Ba$_2$F$_2$ClI (No. 99), ε_[110] = +0.5%, uniaxial | PBEsol | lowest optical phonon at the zone centre (negative if imaginary) 61.23 cm⁻¹ | mean electronic relative permittivity 3.360
GeSi$_2$O$_6$ (No. 21), external pressure of 12 GPa | SevenNet-0 (machine-learned potential) | volume 13.5 Å³/atom
MoSi2-type Ti$_2$Pd | rev-vdW-DF2 | density 7.077 g/cm³ | mean distance to the nearest neighbour 2.728 Å | lattice constant a 3.098 Å | lattice constant c 9.884 Å | mean distance from the Ti site to its 4 nearest neighbours 2.728 Å; vs experiment: a = 3.095 Å (MoSi2 type)
tungsten diselenide, 2D sheet, lattice parameters set to WS$_2$ values | PBE | calculated smallest direct gap 2.147 eV
ordered PbSe$_{0.4}$Te$_{0.6}$ (No. 166) | PET-OMat-S (machine-learned potential) | volume 33.2 Å³/atom
TiO2(B) (C2/m), +3.6% uniaxial strain along [010] | GLLB-SC | hole mass (harmonic mean over directions) 3.916 m_e; vs experiment: unstrained TiO2 (anatase, I41/amd): hole mass = 0.8 m_e (298 K)
ordered AlP$_{0.75}$As$_{0.25}$ (No. 160), ε_[1-100] = -3%, uniaxial | SevenNet-l3i5 (machine-learned potential) | volume 21.1 Å³/atom
cubic Ba2TiMoO6 (Fm-3m, cubic) | PBEsol | density of states within about 0.2 eV of the Fermi level 0.344 states/eV per atom
AlB2N3 (Cmc21), -0.8% biaxial strain in the (010) plane | TPSS | calculated smallest direct gap 4.558 eV
FeBi (No. 63) | MACE-MPA-0 (machine-learned potential) (remark: not the ground state; doubtful: it relaxed to a cell whose proportions differ from the given one's by over 8%) | volume 21.2 Å³/atom
LiGa (No. 227) | PET-OMAD-S (machine-learned potential) (remark: without LO-TO splitting) | top optical phonon 355 cm-1
ordered In$_{0.5}$Ga$_{0.5}$Se$_{0.25}$Te$_{0.75}$ (No. 42), +3% biaxial strain parallel to (100), zero out-of-plane strain | r²SCAN | mean electron mass 0.22 m_e
cubic perovskite cesium tin bromide, ε_[110] = -1%, uniaxial | PBE+D3(BJ) (remark: without LO-TO splitting) | top optical phonon 57 cm-1
BeEr$_3$VS$_7$ (No. 173) | PBE | lattice constant a 9.510 Å | lattice constant c 6.000 Å
NaSr$_2$LaTi$_4$O$_{12}$ (No. 111), +0.8% (001) biaxial strain | HSE03 | calculated band gap 3.03 eV
CuAl$_4$ (No. 68) | PET-OMAD-S (machine-learned potential) | volume 16.6 Å³/atom
ordered PbS$_{0.5}$Se$_{0.5}$ (No. 166), initialized in the R-3m phase | PBE | volume 28.4 Å³/atom
Pd8Ge3Si (Pmm2), at 4 GPa | r²SCAN | longest distance from Pd to its first shell of neighbours 2.886 Å | change in volume -2.362 %
beta-bismuth monoiodide, +2.4% (100) biaxial strain | r2SCAN+D3(BJ) | lattice constant a 14.52 Å | lattice constant b 4.482 Å | lattice constant c 10.87 Å | density 6.640 g/cm³ | mean distance to the nearest neighbour 3.093 Å | shortest distance from Bi to its first shell of neighbours 3.047 Å; vs experiment: BiI (C2/m): a = 14.386, b = 4.43, c = 10.493 Å (on the paper's own axes)
titanium trifluoride (No. 221) | PBEsol | density 2.923 g/cm³ | mean distance to the nearest neighbour 1.953 Å | lattice constant a 3.906 Å | mean distance from the Ti site to its 6 nearest neighbours 1.953 Å; vs experiment: TiF3 (R-3c): density = 3 g/cm³ (powder)
PbCaNb$_2$O$_6$ (No. 123) | SevenNet-l3i5 (machine-learned potential) | energy of formation -2.29 eV/atom
chromium disilicide (No. 181), ε_[0001] = -2.4%, uniaxial | r²SCAN | volume 11.4 Å³/atom; vs experiment: unstrained CrSi2 (P6422): volume = 12.02 Å³/atom (diffraction)
ZrTaSiGe (No. 25) | PBE | density of states within about 0.2 eV of the Fermi level 0.433 states/eV per atom
rock-salt indium nitride | PET-MAD-S 1.6 (machine-learned potential) (remark: without LO-TO splitting) | top optical phonon 285 cm-1; vs experiment: InN (F-43m): highest zone-centre phonon = 457 cm⁻¹ (film, Raman scattering)